DFT results

1. rhombohedral Li2ZnB2 (space group R-3m): r2SCAN net magnetic moment 0.00 μB per atom
2. orthorhombic Pb4TeBr6 (space group Imm2): r2SCAN+rVV10 calculated least direct gap 2.00 eV
3. AuBi2 (space group Pa-3): PBEsol with the coupling to phonons Sommerfeld coefficient γ 5.93 mJ/(mol K²)
4. LuY2IrI3 (space group P21/m): r2SCAN+rVV10 spin polarisation of the current, negative for the minority spin 0.0 %, root-mean-square Fermi velocity 3.03 10⁵ m/s, lowest plasma frequency of any direction 0.37 eV, resistivity times mean free path 60.6 10⁻¹⁶ Ω m², resistivity times mean free path, along the best axis 30.4 10⁻¹⁶ Ω m², resistivity times mean free path, along the worst axis 650.3 10⁻¹⁶ Ω m²
5. hexagonal rhenium trioxide (ReO3) (space group P6322): r2SCAN resistivity at 300 K 17.6 μΩ cm [expt.: ReO3 (Pm-3m): resistivity 6.95 μΩ cm (300 K)]
6. hexagonal KZnSb (space group P63/mmc), temperature: 300, grain: 50: r2SCAN lattice thermal conductivity in its best direction at 300 K by the Boltzmann equation in r2SCAN 3.84 W/(m K), mean lattice thermal conductivity with one isotope of each element at 300 K by the Boltzmann equation in r2SCAN 2.91 W/(m K), share of the heat-carrying phonons' scattering that is by four-phonon collisions at 300 K by the Boltzmann equation in r2SCAN 17 %, free path beyond which half of the heat is carried at 300 K by the Boltzmann equation in r2SCAN 22.2 nm, share of the lattice thermal conductivity in r2SCAN at 300 K that is left in grains of 50 nm 60 %
7. orthorhombic Na3Sm2(BO3)3 (space group Amm2): HSE06 (remark: 4f levels left out) calculated band gap 5.55 eV
8. trigonal Li6HfTi2N6 (space group P-3): r2SCAN mean electron effective mass 1.04 electron masses
9. tetragonal CaPdN (space group P4/nmm): r2SCAN+rVV10 density 5.76 g/cm³, energy above competing phases 291 meV/atom, cohesive energy 4.24 eV/atom, states at Fermi level 0.80 per eV per atom
10. tetragonal NaMgSb (space group P4/nmm): r2SCAN volume 27.4 Å³ per atom [expt.: volume 27.57 Å³/atom (diffraction)]
11. cubic CsRbF2 (space group Fm-3m): r2SCAN net magnetic moment 0.00 μB per atom
12. Nb2Pd3Se8 (space group Pbam): the Wannier-Mott model (on r2SCAN's masses and permittivity) radius of the exciton by the Wannier-Mott model 11.7 Å, binding energy of the exciton by the Wannier-Mott model 0.049 eV
13. trigonal Li2BaSrN2 (space group P-3m1): r2SCAN, of the electrons alone, at long wavelengths birefringence 0.424, refractive index 2.630
14. orthorhombic K2AgBi (space group Cmcm): r2SCAN+rVV10 lowest optical vibration at Γ 48 cm⁻¹, highest vibration at Γ, with the longitudinal shift 175 cm⁻¹
15. Th2PoTe (space group P4/mmm): PBEsol with the coupling to phonons Sommerfeld coefficient γ 4.89 mJ/(mol K²)
16. rhombohedral LaSnSbO6 (space group R3): HSE06 calculated band gap 3.12 eV
17. trigonal Lu2In4O9 (space group P-3c1): r2SCAN net magnetic moment 0.00 μB per atom
18. tetragonal BaMgZnSn2 (space group P4/nmm), wavelength: 633, thickness: 10: r2SCAN+rVV10, from the optical spectrum plasma energy of the free electrons 4.18 eV
19. cubic Mg2RuH6 (space group Fm-3m): r2SCAN net magnetic moment 0.00 μB per atom
20. Sb3Te (space group P-3m1), no spin: r2SCAN+rVV10 formation energy 0.02 eV per atom
21. tetragonal calcium indium sulfide (CaIn2S4) (space group I-4): r2SCAN formation energy -1.17 eV per atom
22. KMgBS3 (space group P213): r2SCAN, at 300 K with vibrations volume at 300 K with vibrations by r2SCAN 24.62 Å³ per atom
23. orthorhombic Ta4Ni3H (space group Amm2): r2SCAN density 14.26 g/cm³, cohesive energy 6.18 eV/atom, states at Fermi level 0.653 per eV per atom
24. tetragonal Mg2SeS (space group P-4m2): r2SCAN volume 24.4 Å³ per atom